According to BEEF-vdW, K2CoF2Br2 (space group C2/m) has a magnetic moment of 0.43 μB/atom.
At the GGA-PBEsol level, Fe<sub>2</sub>CoMn<sub>2</sub>Ni (space group P4mm) (remark: doubtful) shows a magnetic moment of 0.32 μB/atom.
According to r²SCAN, RuNi7 (space group Fm-3m) has a magnetic moment of 0.89 μB/atom.
According to rev-vdW-DF2+U, Ag<sub>2</sub>CrInO<sub>4</sub> (space group C2/m) (remark: not the ground state) has a magnetic moment of 0.00 μB/atom.
According to r²SCAN, FeCo<sub>2</sub>Pb (space group Fm-3m) has a magnetic moment of 1.50 μB/atom.
According to rMS-RPBEl, IrCo<sub>7</sub> (space group Fm-3m) (lattice fixed to that of IrRh<sub>7</sub>) has a magnetic moment of 1.81 μB/atom.
According to TASK, GdSbO<sub>4</sub> (space group P2/c) has a magnetic moment of 1.17 μB/atom.
According to GGA-PBEsol, Rh<sub>2</sub>Cu<sub>3</sub> (space group R-3m) has a magnetic moment of 0.28 μB/atom.
At the r²SCAN+rVV10 level, W<sub>2</sub>MnSe<sub>4</sub>Te<sub>2</sub> (space group P3m1) (remark: not the ground state) shows a magnetic moment of 0.33 μB/atom.
At the TM level, D03 Fe<sub>3</sub>Ga (space group Fm-3m) ([001]–[110] shear strain: +6.75%) shows a magnetic moment of 1.70 μB/atom.
At the LDA level, Mn<sub>2</sub>CoGa (space group P4mm) shows a magnetic moment of 1.65 μB/atom. In experiments on Mn2CoGa (F-43m), the saturation moment per atom is 0.495 μB (polycrystal, 5 K, SQUID).
At the TASK level, MnCu2SiS4 (space group Pmn21) shows a magnetic moment of 0.62 μB/atom.